Calculated properties

We ran DFT (PBEsol) on BiVO8Se2 (P21/c) and found that its enthalpy of formation is -1.40 eV/atom.
When scheelite-type KIO4 is calculated with r2SCAN+rVV10, the enthalpy of formation is -0.81 eV/atom. In experiments on KIO4 (I41/a), the formation enthalpy is -467.2 kJ/mol (298 K).
When ThCr2Si2-type Pd2LaAs2 is calculated with PBE0, the enthalpy of formation is -1.11 eV/atom.
When CsGeB3O7 (Pna21) is calculated with hybrid DFT (HSE06), the enthalpy of formation is -2.33 eV/atom.
We ran LAK on zinc-blende BeSe (F-43m) and found that its enthalpy of formation is -0.86 eV/atom.
When L12 Au3Pd (Pm-3m) is calculated with PBE+D3, the enthalpy of formation is -0.08 eV/atom. As measured, Au3Pd (alloy, Fm-3m) has a formation enthalpy of -32 kJ/mol (298 K, direct reaction calorimetry).
When CdCs2Ge3S8 (P212121) is calculated with DFT (r2SCAN), the enthalpy of formation is -0.83 eV/atom.
We ran hybrid DFT (HSE06) on CuSr2O2Cl2 (I4/mmm) and found that its enthalpy of formation is -2.21 eV/atom.
We ran revPBE+D3 on C15 Laves phase Ir2Ce and found that its enthalpy of formation is -0.70 eV/atom.
When FeAl (Pm-3m) is calculated with vdW-DF-cx, the enthalpy of formation is -0.33 eV/atom. In the lab, it shows a formation enthalpy of -50 kJ/mol, or -0.26 eV/atom (B2).
We ran HSEsol on In4(P2S6)3 (P21/c) and found that its enthalpy of formation is -0.46 eV/atom.
We ran SCAN on Sn2Ir (Fm-3m) and found that its enthalpy of formation is -0.35 eV/atom.